DFT results

Crystal & Symmetry & System & Theory & Remark & Result & lab value \\
\hline
CeHSb & P6$_{3}$/mmc & - & r2SCAN+rVV10 & - & formation energy -0.86 eV per atom & - \\
O$_{8}$P$_{2}$ScY & I-4m2 & - & r²SCAN & - & volume per atom 11.3 Å³ per atom & - \\
Hf$_{2}$N$_{3}$Nb & P-3m1 & - & r²SCAN & - & crystal density 12.02 g/cm³; energy above the convex hull of competing phases 84 meV/atom; cohesive energy of the solid 7.23 eV per atom; density of states at the Fermi energy 0.32 per eV per atom & - \\
HoRu3B2 & P6/mmm & (10-10) surface & RPBE & - & RPBE activation energy for N$_{2}$* dissociation 1.33 eV; RPBE energy barrier for dissociative chemisorption of N$_{2}$(g) 0.18 eV; RPBE dissociative adsorption energy of N$_{2}$ (adjacent fragments) -0.92 eV; RPBE transition-state energy for N$_{2}$ dissociation 0.18 eV; adsorption energy of intact N$_{2}$ (RPBE) -1.15 eV & - \\
KLuO$_{4}$Sn & P2$_{1}$/c & - & r2SCAN+rVV10 & - & magnetic moment per atom 0.00 μ_B/atom & - \\
geikielite (magnesium titanate) & R-3 & - & r2SCAN+rVV10 & - & formation energy -3.29 eV per atom & formation enthalpy = -1570 kJ/mol (298 K, Kubaschewski's thermochemical tables) \\
Ag$_{3}$Pd overlayer on the Ag(111) substrate at 150 °C & - & - & our DFT code (PBE) & - & d-band center relative to the Fermi level -3.85 eV; lowest swap energy with the first subsurface layer -0.27 eV; E$_{ads}$,CO -1.20 eV; metal–CO stretching wavenumber at the top site 430 1/cm; Θ_CO 0.25 ML & - \\
TiN: the TiN(001) surface with 2 Al added and 1 N removed, structure 6ca92e & - & - & r²SCAN & - & relative energy (starting structure = 0) 0.24 eV & - \\
potassium orthovanadate & Pnma & - & HSE06 & - & calculated min. direct gap 5.70 eV & - \\
aluminum arsenate & R32 & - & r²SCAN & - & magnetic moment per atom 0.00 μ_B/atom & - \\
Pb2HfO6 & P42/mnm & (110) surface & DD-RSH-CAM, with the vacuum from r2SCAN+rVV10 & - & IP (DD-RSH-CAM) 9.47 eV; DD-RSH-CAM electron affinity 6.20 eV & - \\
Ru: the Ru(0001) surface with 1 O, 2 Ru and 1 H added, structure 200b1f & - & - & our DFT code (PBEsol) & - & relative energy (starting structure = 0) -0.89 eV & - \\
Au$_{5}$Rb & P6/mmm & - & r²SCAN & - & crystal density 13.49 g/cm³; energy above the convex hull of competing phases -43 meV/atom; cohesive energy of the solid 3.19 eV per atom; density of states at the Fermi energy 0.22 per eV per atom & - \\
Au Σ5(210) with Y & - & - & VASP (PBEsol) & - & grain-boundary energy γ$_{GB}$ 0.096 J m⁻²; interfacial work of separation 2.27 J m⁻²; solute segregation energy -0.971 eV per solute; segregation energy of the least favorably bound solute -0.971 eV & - \\
thallium uranate & Cmce & - & r²SCAN & - & formation energy -2.27 eV per atom & - \\
Ba$_{2}$Sb$_{2}$Zn & Ibam & - & r²SCAN & - & magnetic moment per atom 0.00 μ_B/atom & - \\
antifluorite lithium oxide & - & gap: G0W0, wavelength: 589, thickness: 500 & r2SCAN with independent particles and G0W0's gap, at 589 nm & - & RI at 589 nm 1.57; birefringence Δn at 589 nm 0.000 & refractive index = 1.64 (at 590 nm) \\
mercury(II) metavanadate & C2/m & - & r2SCAN+rVV10 & - & magnetic moment per atom 0.00 μ_B/atom & - \\
SnS containing 10^18.75 Na atoms/cm³, grown at 520 °C and anion richness 1 (0 = anion-poor, 1 = anion-rich) & - & - & our DFT code (r2SCAN) & in holes, at the solubility limit & log₁₀ of the upper limit on doping in cm⁻³ 20.51 & - \\
Pd$_{2}$PtRb$_{2}$ & C2/m & - & r²SCAN & - & calculated energy band gap 0.00 eV & - \\
AlCuSe$_{4}$Si & P222 & - & HSE06+D3 & - & volume per atom 21.7 Å³ per atom & - \\
lead metavanadate & C2/m & - & HSE06 & - & calculated min. direct gap 3.39 eV & PbV2O6 (Pnma): band gap = 2.6 eV \\
LaAu & Pnma & - & PBE & - & formation energy -0.83 eV per atom & - \\
Si(O)(O)–S–Si dimer capped with H$_{3}$CO on the left and H on the right (+1.5% strain) & - & - & VASP (PBE, half hole) & - & O 1s binding energy shift 0.49 eV; Si 2p CLS (left atom) 3.26 eV & - \\